Relaxed structures from a DFT study of interstitial W in MoTe2 (P63/mmc)

They can include metastable forms and reference structures, such as a clean host or a free molecule. Learned potentials proposed many of the starting structures, and made any amorphous part.

A periodic cell (Mo18Te36W, charge -2, net moment 2 μB), relaxed in r2SCAN+rVV10:
55
Lattice="10.6266 0 0 5.3133 9.2029 0 0 0 14.1809" pbc="T T T"
Te 1.778 1.052 1.74
Te 5.299 1.052 1.746
Te 3.538 4.137 1.721
Te 7.076 4.113 1.742
Te 10.636 4.112 1.745
Te 5.318 7.189 1.738
Te 8.856 7.176 1.736
Te 12.387 7.19 1.734
Te 8.85 1.049 1.754
Mo 3.531 2.094 3.536
Mo 7.071 2.073 3.536
Mo 10.63 2.063 3.536
Mo 5.306 5.139 3.534
Mo 8.853 5.13 3.536
Mo 12.399 5.146 3.534
Mo 7.091 8.204 3.534
Mo 10.617 8.199 3.536
Mo 14.159 8.192 3.535
Te 5.3 1.05 5.327
Te 8.851 1.045 5.318
Te 1.782 1.051 5.332
Te 3.54 4.137 5.347
Te 7.074 4.113 5.331
Te 10.635 4.112 5.325
Te 5.32 7.186 5.327
Te 8.857 7.175 5.336
Te 12.387 7.186 5.335
Te 7.039 1.955 8.738
Te 10.597 1.977 8.707
Te 8.824 4.941 8.725
Te 14.146 8.304 8.651
Te 3.491 2.2 8.785
Te 7.1 8.338 8.845
Te 10.541 8.334 8.833
Te 5.369 5.239 8.94
Te 12.255 5.269 8.961
Mo 8.849 1.024 10.627
Mo 1.74 1.238 10.627
Mo 5.23 1.211 10.626
Mo 7.127 3.787 10.627
Mo 10.505 3.772 10.623
Mo 3.501 4.153 10.624
W 7.45 6.357 10.626
Mo 10.204 6.37 10.63
Mo 5.093 7.517 10.631
Mo 12.566 7.552 10.627
Te 5.365 5.236 12.312
Te 12.259 5.271 12.297
Te 7.105 8.338 12.409
Te 10.537 8.339 12.421
Te 7.038 1.954 12.515
Te 10.597 1.979 12.545
Te 3.492 2.202 12.463
Te 8.822 4.939 12.527
Te 14.144 8.306 12.606

A periodic cell (Mo18Te36W, charge -1, net moment 1 μB), relaxed in r2SCAN+rVV10:
55
Lattice="10.6266 0 0 5.3133 9.2029 0 0 0 14.1809" pbc="T T T"
Te 1.779 1.052 1.74
Te 5.3 1.05 1.745
Te 3.541 4.137 1.728
Te 7.075 4.112 1.745
Te 10.635 4.114 1.745
Te 5.319 7.191 1.736
Te 8.853 7.174 1.737
Te 12.389 7.191 1.737
Te 8.852 1.051 1.754
Mo 3.535 2.09 3.536
Mo 7.069 2.067 3.537
Mo 10.631 2.066 3.536
Mo 5.305 5.143 3.535
Mo 8.851 5.128 3.535
Mo 12.398 5.144 3.534
Mo 7.087 8.205 3.534
Mo 10.614 8.2 3.535
Mo 14.164 8.197 3.535
Te 1.78 1.05 5.329
Te 5.301 1.048 5.327
Te 8.854 1.048 5.318
Te 3.541 4.136 5.341
Te 7.075 4.112 5.328
Te 10.634 4.114 5.326
Te 5.32 7.188 5.33
Te 8.853 7.174 5.333
Te 12.39 7.187 5.331
Te 7.035 1.952 8.736
Te 10.6 1.973 8.711
Te 8.819 4.943 8.724
Te 14.144 8.307 8.651
Te 3.502 2.213 8.781
Te 7.105 8.34 8.847
Te 10.53 8.33 8.836
Te 5.369 5.239 8.934
Te 12.254 5.268 8.96
Mo 8.837 1.021 10.625
Mo 1.776 1.249 10.629
Mo 5.214 1.216 10.626
Mo 7.129 3.785 10.622
Mo 10.497 3.768 10.63
Mo 3.506 4.169 10.624
W 7.44 6.351 10.63
Mo 10.2 6.362 10.634
Mo 5.096 7.513 10.628
Mo 12.564 7.533 10.625
Te 5.368 5.238 12.318
Te 12.251 5.265 12.294
Te 7.111 8.342 12.412
Te 10.532 8.334 12.42
Te 7.038 1.955 12.509
Te 10.599 1.969 12.541
Te 3.504 2.218 12.47
Te 8.82 4.938 12.535
Te 14.142 8.306 12.601

A periodic cell (Mo18Te36W, charge -1, net moment 3 μB), relaxed in r2SCAN+rVV10 with forces of up to 0.13 eV/Å left:
55
Lattice="10.6266 0 0 5.3133 9.2029 0 0 0 14.1809" pbc="T T T"
Te 1.779 1.05 1.744
Te 5.3 1.052 1.748
Te 3.542 4.134 1.727
Te 7.074 4.113 1.741
Te 10.638 4.116 1.743
Te 5.318 7.189 1.739
Te 8.853 7.17 1.742
Te 12.391 7.191 1.74
Te 8.853 1.054 1.755
Mo 3.535 2.088 3.537
Mo 7.069 2.07 3.537
Mo 10.632 2.069 3.536
Mo 5.306 5.14 3.534
Mo 8.851 5.122 3.535
Mo 12.401 5.144 3.535
Mo 7.086 8.202 3.535
Mo 10.615 8.2 3.536
Mo 14.165 8.201 3.535
Te 1.779 1.047 5.327
Te 5.301 1.049 5.327
Te 8.855 1.052 5.319
Te 3.542 4.134 5.343
Te 7.073 4.113 5.331
Te 10.638 4.116 5.328
Te 5.319 7.184 5.329
Te 8.854 7.169 5.33
Te 12.392 7.187 5.33
Te 14.147 8.341 8.645
Te 7.027 1.961 8.749
Te 10.619 2.002 8.702
Te 3.497 2.111 8.75
Te 8.811 4.928 8.75
Te 7.103 8.312 8.805
Te 10.546 8.316 8.786
Te 5.293 5.257 8.961
Te 12.311 5.301 8.988
Mo 5.218 1.147 10.626
Mo 8.88 1.072 10.625
Mo 1.741 1.188 10.627
Mo 7.076 3.8 10.624
Mo 10.559 3.796 10.626
Mo 3.501 3.989 10.624
W 7.407 6.377 10.627
Mo 10.198 6.414 10.63
Mo 5.115 7.626 10.628
Mo 12.548 7.648 10.628
Te 5.292 5.255 12.291
Te 12.314 5.297 12.264
Te 7.107 8.313 12.447
Te 7.029 1.961 12.501
Te 10.62 2.001 12.548
Te 3.496 2.112 12.501
Te 8.811 4.927 12.504
Te 10.547 8.317 12.47
Te 14.147 8.343 12.611

A periodic cell (Mo18Te36W, charge +1, net moment 1 μB), relaxed in r2SCAN+rVV10:
55
Lattice="10.6266 0 0 5.3133 9.2029 0 0 0 14.1809" pbc="T T T"
Te 1.78 1.052 1.745
Te 5.302 1.052 1.745
Te 3.542 4.134 1.732
Te 7.076 4.114 1.744
Te 10.635 4.116 1.745
Te 5.319 7.189 1.739
Te 8.854 7.176 1.743
Te 12.39 7.19 1.74
Te 8.854 1.052 1.76
Mo 3.537 2.086 3.535
Mo 7.069 2.068 3.535
Mo 10.633 2.069 3.535
Mo 5.308 5.142 3.533
Mo 8.851 5.125 3.534
Mo 12.396 5.143 3.534
Mo 7.083 8.203 3.535
Mo 10.617 8.202 3.535
Mo 14.165 8.196 3.535
Te 1.78 1.05 5.325
Te 5.302 1.049 5.326
Te 8.855 1.049 5.311
Te 3.542 4.133 5.335
Te 7.075 4.113 5.325
Te 10.635 4.115 5.324
Te 5.319 7.185 5.328
Te 8.855 7.173 5.328
Te 12.391 7.186 5.328
Te 14.133 8.31 8.637
Te 7.054 1.968 8.716
Te 10.591 1.981 8.694
Te 8.822 4.959 8.742
Te 3.504 2.182 8.8
Te 7.087 8.334 8.83
Te 10.541 8.334 8.833
Te 5.354 5.239 8.93
Te 12.273 5.243 8.941
Mo 8.841 1.029 10.627
Mo 1.729 1.234 10.627
Mo 5.267 1.206 10.626
Mo 7.128 3.785 10.627
Mo 10.498 3.778 10.628
Mo 3.506 4.159 10.627
W 7.393 6.371 10.627
Mo 10.24 6.379 10.629
Mo 5.072 7.528 10.628
Mo 12.556 7.544 10.629
Te 5.354 5.238 12.325
Te 12.275 5.243 12.318
Te 7.09 8.333 12.422
Te 10.542 8.335 12.421
Te 7.053 1.968 12.537
Te 3.505 2.181 12.452
Te 8.821 4.959 12.514
Te 10.592 1.979 12.561
Te 14.134 8.309 12.619

A periodic cell (Mo18Te36W, charge +2), relaxed in r2SCAN+rVV10:
55
Lattice="10.6266 0 0 5.3133 9.2029 0 0 0 14.1809" pbc="T T T"
Te 1.784 1.05 1.746
Te 5.299 1.051 1.743
Te 3.543 4.134 1.729
Te 7.077 4.112 1.741
Te 10.634 4.116 1.744
Te 5.32 7.187 1.738
Te 8.854 7.176 1.743
Te 12.393 7.187 1.741
Te 8.855 1.051 1.759
Mo 3.538 2.09 3.533
Mo 7.065 2.065 3.53
Mo 10.636 2.066 3.532
Mo 5.311 5.139 3.532
Mo 8.851 5.128 3.532
Mo 12.394 5.139 3.533
Mo 7.078 8.201 3.535
Mo 10.62 8.202 3.532
Mo 14.168 8.2 3.534
Te 5.303 1.05 5.324
Te 1.781 1.052 5.323
Te 8.854 1.05 5.309
Te 3.542 4.133 5.336
Te 7.075 4.11 5.324
Te 10.633 4.114 5.322
Te 5.32 7.184 5.327
Te 8.856 7.173 5.325
Te 12.391 7.187 5.325
Te 14.133 8.311 8.625
Te 7.067 1.978 8.709
Te 10.577 1.996 8.672
Te 8.822 4.971 8.748
Te 3.496 2.148 8.819
Te 7.091 8.326 8.811
Te 10.544 8.328 8.829
Te 5.343 5.239 8.934
Te 12.277 5.24 8.942
Mo 8.862 1.02 10.627
Mo 1.655 1.214 10.627
Mo 5.315 1.187 10.629
Mo 7.128 3.793 10.629
Mo 10.496 3.78 10.63
Mo 3.499 4.148 10.629
W 7.383 6.394 10.627
Mo 10.248 6.392 10.636
Mo 5.078 7.562 10.627
Mo 12.562 7.56 10.631
Te 5.345 5.239 12.322
Te 12.278 5.239 12.321
Te 3.496 2.154 12.434
Te 7.101 8.327 12.438
Te 10.551 8.334 12.437
Te 7.068 1.975 12.546
Te 8.819 4.968 12.514
Te 10.579 1.989 12.584
Te 14.137 8.309 12.633

A periodic cell (Mo38Te76W, charge +2), relaxed in r2SCAN+rVV10:
115
Lattice="-12.3977 -9.2029 0 -14.1688 6.1353 0 -7.0844 0 -14.1809" pbc="T T T"
Te -19.487 -4.928 -12.576
Te -10.786 -2.137 -12.583
Te -17.554 4.001 -12.576
Te -24.799 -2.046 -12.461
Te -17.665 -8.15 -12.419
Te -26.524 -5.116 -12.429
Te -23.013 -5.087 -12.445
Te -15.948 -5.092 -12.444
Te -28.326 -2.068 -12.442
Te -14.197 -2.052 -12.443
Te -21.276 -2.004 -12.43
Te -17.706 -2.018 -12.441
Te -26.595 0.987 -12.429
Te -23.06 1.023 -12.443
Te -19.468 1.021 -12.444
Te -15.925 1.008 -12.445
Te -12.413 1.005 -12.439
Te -8.905 1.05 -12.424
Te -21.258 4.037 -12.431
Mo -15.882 -7.122 -10.639
Mo -19.483 -6.707 -10.641
Mo -28.327 -4.128 -10.64
Mo -24.761 -4.068 -10.641
Mo -21.23 -4.061 -10.641
Mo -17.737 -4.071 -10.64
Mo -14.19 -4.089 -10.64
Mo -9.252 -1.254 -10.641
Mo -26.563 -1.065 -10.64
Mo -12.401 -1.062 -10.641
Mo -23.069 -1.004 -10.641
Mo -19.473 -1.004 -10.641
Mo -15.94 -1.019 -10.641
W -7.087 -0.004 -10.643
Mo -21.261 1.982 -10.642
Mo -14.165 2.033 -10.64
Mo -24.836 2.06 -10.641
Mo -17.685 2.057 -10.641
Mo -10.683 2.083 -10.641
Mo -19.091 4.89 -10.64
Te -17.667 -8.152 -8.861
Te -12.425 -5.149 -8.851
Te -21.275 -2.004 -8.852
Te -8.905 1.05 -8.861
Te -21.258 4.037 -8.854
Te -14.126 4.087 -8.851
Te -23.014 -5.086 -8.838
Te -15.949 -5.092 -8.835
Te -28.326 -2.068 -8.838
Te -14.195 -2.052 -8.838
Te -24.798 -2.046 -8.821
Te -17.705 -2.018 -8.841
Te -23.059 1.022 -8.839
Te -19.467 1.02 -8.84
Te -15.925 1.008 -8.837
Te -12.412 1.004 -8.842
Te -19.487 -4.928 -8.705
Te -10.784 -2.136 -8.699
Te -17.554 4 -8.706
Te -19.481 -7.156 -5.35
Te -15.935 -7.155 -5.346
Te -12.398 -7.158 -5.339
Te -24.795 -4.091 -5.337
Te -21.259 -4.084 -5.338
Te -17.705 -4.084 -5.339
Te -14.168 -4.088 -5.342
Te -10.629 -4.098 -5.338
Te -23.026 -1.023 -5.342
Te -19.482 -1.023 -5.344
Te -15.94 -1.022 -5.342
Te -12.404 -1.02 -5.34
Te -8.855 -1.023 -5.35
Te -5.311 -1.023 -5.347
Te -21.255 2.04 -5.348
Te -17.71 2.039 -5.338
Te -14.168 2.048 -5.343
Te -10.629 2.047 -5.346
Te -15.934 5.114 -5.334
Mo -19.48 -5.112 -3.553
Mo -10.629 -2.043 -3.553
Mo -7.087 -2.049 -3.555
Mo -8.854 1.023 -3.555
Mo -5.312 1.026 -3.554
Mo -14.171 -8.178 -3.542
Mo -23.024 -5.114 -3.543
Mo -15.939 -5.113 -3.547
Mo -12.401 -5.112 -3.542
Mo -8.854 -5.115 -3.547
Mo -24.795 -2.044 -3.543
Mo -21.255 -2.041 -3.545
Mo -17.712 -2.041 -3.544
Mo -14.173 -2.044 -3.545
Mo -19.486 1.02 -3.549
Mo -15.936 1.021 -3.545
Mo -12.4 1.024 -3.547
Mo -17.712 4.089 -3.548
Mo -14.167 4.088 -3.541
Te -21.245 -4.088 -1.757
Te -17.711 -4.09 -1.752
Te -14.173 -4.086 -1.752
Te -10.62 -4.086 -1.756
Te -7.083 -4.089 -1.752
Te -12.396 -1.022 -1.752
Te -8.854 -1.022 -1.759
Te -5.32 -1.019 -1.763
Te -17.711 2.04 -1.757
Te -10.623 2.037 -1.757
Te -7.082 2.045 -1.757
Te -15.944 -7.155 -1.75
Te -12.397 -7.157 -1.747
Te -24.793 -4.091 -1.747
Te -23.024 -1.021 -1.746
Te -19.483 -1.02 -1.749
Te -15.94 -1.02 -1.746
Te -14.167 2.043 -1.745
Te -15.94 5.113 -1.749

A periodic cell (Mo38Te76W, net moment 2 μB), relaxed in r2SCAN+rVV10:
115
Lattice="-12.3977 -9.2029 0 -14.1688 6.1353 0 -7.0844 0 -14.1809" pbc="T T T"
Te -17.712 -8.187 -12.421
Te -26.564 -5.114 -12.437
Te -23.018 -5.116 -12.432
Te -19.488 -5.123 -12.43
Te -15.931 -5.116 -12.434
Te -28.335 -2.05 -12.435
Te -24.802 -2.047 -12.429
Te -21.263 -2.047 -12.441
Te -17.711 -2.048 -12.448
Te -14.157 -2.039 -12.433
Te -10.621 -2.044 -12.408
Te -26.567 1.028 -12.43
Te -23.033 1.03 -12.422
Te -19.492 1.03 -12.442
Te -15.938 1.029 -12.442
Te -12.39 1.025 -12.417
Te -8.858 1.014 -12.415
Te -21.257 4.096 -12.421
Te -17.713 4.088 -12.437
Mo -19.489 -1.022 -10.653
Mo -19.482 -7.161 -10.628
Mo -15.934 -7.157 -10.638
Mo -28.335 -4.095 -10.64
Mo -24.793 -4.097 -10.638
Mo -21.253 -4.09 -10.636
Mo -17.709 -4.095 -10.647
Mo -14.17 -4.085 -10.636
Mo -26.572 -1.023 -10.636
Mo -23.026 -1.025 -10.638
Mo -15.94 -1.021 -10.649
Mo -12.397 -1.021 -10.62
Mo -8.852 -1.024 -10.611
Mo -24.801 2.043 -10.62
Mo -21.254 2.047 -10.632
Mo -17.715 2.043 -10.644
Mo -14.17 2.048 -10.636
Mo -10.622 2.048 -10.623
Mo -19.478 5.109 -10.629
Te -17.718 -2.044 -8.86
Te -15.946 1.023 -8.851
Te -17.701 -8.176 -8.839
Te -23.021 -5.108 -8.832
Te -19.477 -5.109 -8.841
Te -15.94 -5.108 -8.842
Te -12.41 -5.117 -8.837
Te -28.34 -2.051 -8.843
Te -24.798 -2.051 -8.847
Te -21.25 -2.045 -8.848
Te -14.181 -2.041 -8.838
Te -10.629 -2.047 -8.816
Te -23.02 1.015 -8.837
Te -19.483 1.016 -8.844
Te -12.402 1.03 -8.831
Te -8.851 1.028 -8.821
Te -21.243 4.088 -8.825
Te -17.703 4.083 -8.843
Te -14.168 4.091 -8.84
Te -19.379 -7.069 -5.379
Te -10.652 -4.284 -5.41
Te -17.698 -4.006 -5.351
Te -26.576 -1.167 -5.435
Te -23.059 -1.188 -5.433
Te -16.136 -0.885 -5.434
Te -5.209 -0.874 -5.439
Te -17.836 2.125 -5.361
Te -14.324 2.096 -5.389
Te -15.887 -7.055 -5.347
Te -24.817 -4.156 -5.339
Te -21.245 -4.116 -5.34
Te -14.102 -3.966 -5.253
Te -19.58 -0.971 -5.331
Te -12.519 -0.886 -5.333
Te -8.802 -0.873 -5.319
Te -10.653 2.02 -5.289
Te -21.387 2.161 -5.255
Te -15.966 5.133 -5.333
Mo -14.161 -8.146 -3.543
Mo -12.362 -5.444 -3.543
Mo -23.025 -5.11 -3.541
Mo -19.432 -5.059 -3.544
Mo -15.941 -5.026 -3.544
W -12.079 -2.854 -3.543
Mo -9.231 -2.864 -3.542
Mo -24.825 -2.109 -3.541
Mo -21.318 -2.067 -3.543
Mo -17.777 -1.966 -3.545
Mo -14.48 -1.732 -3.545
Mo -6.845 -1.73 -3.544
Mo -23.115 0.681 -3.542
Mo -19.556 1.092 -3.545
Mo -16.105 1.09 -3.544
Mo -5.219 1.094 -3.544
Mo -12.603 1.172 -3.543
Mo -8.707 1.193 -3.542
Mo -14.223 4.083 -3.542
Mo -17.761 4.155 -3.544
Te -14.102 -3.967 -1.836
Te -7.217 -3.975 -1.832
Te -19.579 -0.969 -1.758
Te -12.52 -0.886 -1.753
Te -8.797 -0.873 -1.765
Te -10.654 2.018 -1.793
Te -15.967 5.134 -1.753
Te -15.888 -7.055 -1.741
Te -10.652 -4.285 -1.674
Te -24.817 -4.158 -1.743
Te -21.243 -4.116 -1.746
Te -17.699 -4.006 -1.738
Te -23.057 -1.189 -1.653
Te -16.137 -0.887 -1.656
Te -17.836 2.125 -1.727
Te -14.326 2.093 -1.696
Te -6.979 2.134 -1.707
Te -12.408 -7.303 -1.649
Te -5.207 -0.876 -1.649

A periodic cell (Mo38Te76W, charge -2, net moment 2 μB), relaxed in r2SCAN+rVV10:
115
Lattice="-12.3977 -9.2029 0 -14.1688 6.1353 0 -7.0844 0 -14.1809" pbc="T T T"
Te -17.713 -8.188 -12.422
Te -26.565 -5.115 -12.442
Te -23.017 -5.114 -12.438
Te -19.487 -5.124 -12.43
Te -15.932 -5.116 -12.435
Te -28.337 -2.05 -12.435
Te -24.801 -2.046 -12.436
Te -21.258 -2.046 -12.446
Te -17.711 -2.05 -12.446
Te -14.161 -2.041 -12.438
Te -10.622 -2.047 -12.417
Te -26.569 1.027 -12.434
Te -23.03 1.029 -12.428
Te -19.489 1.028 -12.442
Te -15.94 1.027 -12.443
Te -12.391 1.027 -12.424
Te -8.859 1.014 -12.418
Te -21.257 4.094 -12.423
Te -17.714 4.091 -12.436
Mo -19.486 -1.022 -10.65
Mo -19.484 -7.161 -10.628
Mo -15.936 -7.156 -10.636
Mo -28.335 -4.096 -10.64
Mo -24.793 -4.095 -10.643
Mo -21.252 -4.089 -10.638
Mo -17.71 -4.095 -10.643
Mo -14.17 -4.085 -10.636
Mo -26.572 -1.024 -10.639
Mo -23.024 -1.026 -10.641
Mo -15.94 -1.022 -10.647
Mo -12.397 -1.022 -10.626
Mo -8.855 -1.026 -10.615
Mo -24.799 2.042 -10.624
Mo -21.253 2.046 -10.633
Mo -17.715 2.043 -10.642
Mo -14.17 2.048 -10.639
Mo -10.623 2.05 -10.627
Mo -19.48 5.108 -10.626
Te -17.716 -2.044 -8.855
Te -17.704 -8.175 -8.835
Te -23.022 -5.104 -8.835
Te -19.479 -5.11 -8.837
Te -15.938 -5.107 -8.837
Te -12.408 -5.119 -8.838
Te -28.34 -2.052 -8.842
Te -24.798 -2.052 -8.848
Te -10.631 -2.05 -8.819
Te -21.25 -2.045 -8.847
Te -14.176 -2.04 -8.836
Te -23.018 1.014 -8.837
Te -19.483 1.017 -8.841
Te -15.944 1.024 -8.847
Te -12.401 1.027 -8.834
Te -8.854 1.026 -8.823
Te -21.249 4.086 -8.823
Te -17.704 4.082 -8.839
Te -14.166 4.09 -8.841
Te -10.659 -4.288 -5.423
Te -17.687 -3.967 -5.358
Te -26.586 -1.159 -5.437
Te -23.051 -1.167 -5.441
Te -16.115 -0.85 -5.426
Te -5.225 -0.837 -5.444
Te -14.269 2.107 -5.352
Te -10.64 2.123 -5.365
Te -17.829 2.162 -5.354
Te -19.422 -7.054 -5.336
Te -15.886 -7.018 -5.341
Te -24.823 -4.117 -5.331
Te -21.231 -4.077 -5.338
Te -19.575 -0.931 -5.327
Te -12.45 -0.849 -5.315
Te -8.845 -0.848 -5.314
Te -15.977 5.146 -5.346
Te -14.075 -3.937 -5.249
Te -21.408 2.21 -5.227
Mo -14.157 -8.157 -3.546
Mo -12.378 -5.442 -3.545
Mo -23.018 -5.086 -3.544
Mo -19.413 -5.017 -3.546
Mo -15.937 -4.976 -3.547
W -12.042 -2.837 -3.547
Mo -9.262 -2.849 -3.546
Mo -24.821 -2.071 -3.543
Mo -21.317 -2.043 -3.544
Mo -17.771 -1.927 -3.544
Mo -14.448 -1.696 -3.546
Mo -6.853 -1.681 -3.545
Mo -23.097 0.677 -3.543
Mo -19.548 1.12 -3.543
Mo -16.085 1.122 -3.544
Mo -5.219 1.12 -3.547
Mo -12.448 1.231 -3.546
Mo -8.852 1.237 -3.546
Mo -14.24 4.114 -3.545
Mo -17.772 4.201 -3.546
Te -7.239 -3.927 -1.858
Te -15.886 -7.019 -1.752
Te -24.825 -4.118 -1.757
Te -21.23 -4.079 -1.752
Te -14.078 -3.939 -1.844
Te -19.575 -0.932 -1.76
Te -12.449 -0.849 -1.777
Te -8.844 -0.847 -1.775
Te -7.021 2.146 -1.756
Te -12.42 -7.294 -1.653
Te -10.661 -4.287 -1.668
Te -17.687 -3.97 -1.734
Te -16.112 -0.85 -1.664
Te -14.267 2.107 -1.739
Te -10.639 2.12 -1.725
Te -17.828 2.165 -1.734
Te -15.978 5.147 -1.747
Te -23.052 -1.167 -1.646
Te -5.223 -0.837 -1.648

A periodic cell (Mo38Te76W, charge -1, net moment 1 μB), relaxed in r2SCAN+rVV10 with forces of up to 0.17 eV/Å left:
115
Lattice="-12.3977 -9.2029 0 -14.1688 6.1353 0 -7.0844 0 -14.1809" pbc="T T T"
Te -17.712 -8.187 -12.421
Te -26.566 -5.116 -12.441
Te -23.017 -5.115 -12.436
Te -19.487 -5.124 -12.43
Te -15.932 -5.117 -12.434
Te -28.337 -2.05 -12.435
Te -17.71 -2.05 -12.446
Te -24.802 -2.046 -12.435
Te -21.259 -2.046 -12.446
Te -14.16 -2.039 -12.436
Te -10.622 -2.045 -12.412
Te -26.569 1.027 -12.432
Te -23.03 1.03 -12.427
Te -19.49 1.03 -12.441
Te -15.939 1.028 -12.442
Te -12.391 1.026 -12.423
Te -8.859 1.013 -12.417
Te -21.257 4.094 -12.423
Te -17.714 4.091 -12.434
Mo -19.488 -1.022 -10.652
Mo -19.484 -7.161 -10.628
Mo -15.935 -7.157 -10.636
Mo -28.334 -4.096 -10.64
Mo -24.795 -4.096 -10.643
Mo -21.252 -4.089 -10.639
Mo -17.71 -4.096 -10.644
Mo -14.17 -4.084 -10.636
Mo -26.572 -1.024 -10.638
Mo -23.025 -1.026 -10.642
Mo -15.94 -1.021 -10.647
Mo -12.397 -1.022 -10.623
Mo -8.853 -1.026 -10.613
Mo -24.8 2.041 -10.623
Mo -21.253 2.047 -10.633
Mo -17.715 2.043 -10.643
Mo -14.17 2.048 -10.638
Mo -10.622 2.049 -10.626
Mo -19.481 5.109 -10.626
Te -24.798 -2.053 -8.85
Te -17.717 -2.044 -8.857
Te -17.704 -8.175 -8.836
Te -23.022 -5.104 -8.837
Te -19.479 -5.11 -8.839
Te -15.938 -5.107 -8.839
Te -12.409 -5.118 -8.839
Te -28.339 -2.052 -8.842
Te -10.63 -2.051 -8.819
Te -21.25 -2.044 -8.848
Te -14.179 -2.039 -8.836
Te -23.018 1.013 -8.839
Te -19.482 1.017 -8.842
Te -15.944 1.024 -8.848
Te -12.401 1.029 -8.833
Te -8.854 1.026 -8.823
Te -21.246 4.086 -8.822
Te -17.704 4.083 -8.842
Te -14.166 4.089 -8.841
Te -10.651 -4.294 -5.408
Te -17.69 -3.98 -5.357
Te -26.59 -1.158 -5.437
Te -23.05 -1.176 -5.442
Te -16.119 -0.859 -5.429
Te -5.229 -0.851 -5.448
Te -10.645 2.12 -5.373
Te -17.823 2.157 -5.361
Te -19.432 -7.06 -5.338
Te -15.905 -7.028 -5.343
Te -24.824 -4.119 -5.332
Te -21.235 -4.082 -5.337
Te -14.09 -3.942 -5.257
Te -19.569 -0.943 -5.322
Te -12.458 -0.861 -5.315
Te -8.849 -0.857 -5.299
Te -14.269 2.102 -5.345
Te -15.978 5.149 -5.342
Te -21.397 2.187 -5.249
Mo -14.175 -8.139 -3.546
Mo -12.381 -5.442 -3.544
Mo -23.02 -5.096 -3.544
Mo -19.418 -5.025 -3.546
Mo -15.935 -4.99 -3.545
Mo -9.244 -2.864 -3.543
W -12.062 -2.85 -3.543
Mo -24.823 -2.069 -3.545
Mo -21.32 -2.043 -3.543
Mo -17.761 -1.944 -3.543
Mo -14.45 -1.703 -3.545
Mo -6.862 -1.699 -3.547
Mo -23.104 0.678 -3.544
Mo -19.543 1.127 -3.545
Mo -16.093 1.111 -3.544
Mo -5.237 1.102 -3.548
Mo -12.437 1.214 -3.545
Mo -8.863 1.232 -3.545
Mo -14.237 4.117 -3.546
Mo -17.777 4.191 -3.547
Te -24.824 -4.12 -1.758
Te -21.234 -4.085 -1.753
Te -14.09 -3.945 -1.834
Te -7.226 -3.949 -1.838
Te -19.569 -0.942 -1.765
Te -12.46 -0.861 -1.775
Te -8.847 -0.854 -1.788
Te -7.03 2.141 -1.753
Te -15.98 5.149 -1.752
Te -12.425 -7.296 -1.652
Te -15.905 -7.031 -1.75
Te -10.66 -4.293 -1.68
Te -17.692 -3.981 -1.732
Te -16.115 -0.859 -1.658
Te -14.268 2.103 -1.745
Te -10.645 2.117 -1.717
Te -17.824 2.159 -1.729
Te -23.051 -1.173 -1.646
Te -5.228 -0.85 -1.646
